crystal & symmetry & system & method & remark & result & measured \\
\hline
InAl$_{3}$N$_{4}$ & P3m1, #156 & +1% biaxial strain in the (0001) plane & PET-MAD-S 1.6 (machine-learned potential) & - & volume 11.8 Å³/atom & - \\
SiGe & P-6m2, #187 & - & SCAN & - & volume 21.3 Å³/atom & - \\
PbTi$_{2}$SnO$_{6}$ & P4mm, #99 & - & GLLB-SC & doubtful & mean electron effective mass 1.22 m_e & - \\
Hg$_{4}$SeTe$_{3}$ & P-43m, #215 & -3.6% uniaxial strain along [111], other dimensions held & PBE0 & doubtful: the step to a band edge, which was taken from another method's bands, may not hold here & calculated band gap 0.81 eV & - \\
Ga4Te3S & P3m1 & -3% biaxial strain in the (0001) plane, other dimensions held & GW (G0W0@PBE) & - & calculated smallest direct gap 1.060 eV & - \\
Fe4GaS8 & F-43m & - & PBE & not the ground state & formation energy -0.41 eV/atom & - \\
LaAu & Cmcm & at 2 GPa & PBEsol & - & lowest optical phonon at the zone centre (negative if imaginary) 61.03 cm⁻¹ & - \\
Co$_{4}$InBi & P-6m2, #187 & - & PET-OMat-S (machine-learned potential) & - & volume 14.6 Å³/atom & - \\
ZrC & P63/mmc & at 10 GPa & r2SCAN & - & volume 12.5 Å³/atom & ZrC (Fm-3m) at ambient pressure: volume 12.98 Å³/atom (298 K, diffraction) \\
ScAlO3 & R3c & - & rSCAN & - & calculated smallest direct gap 5.298 eV & - \\
HfMo3N4 & P-3m1 & -4.5% biaxial strain in the (0001) plane & r2SCAN & - & lattice constant a 2.771 Å; lattice constant c 11.74 Å; density 11.11 g/cm³; mean distance to the nearest neighbour 2.155 Å; shortest distance from Mo to its first shell of neighbours 2.138 Å; longest distance from Mo to its first shell of neighbours 2.169 Å & - \\
InGaScAlO6 & R3 & -0.5% uniaxial strain along [0001] & PBEsol & - & volume 10.6 Å³/atom & - \\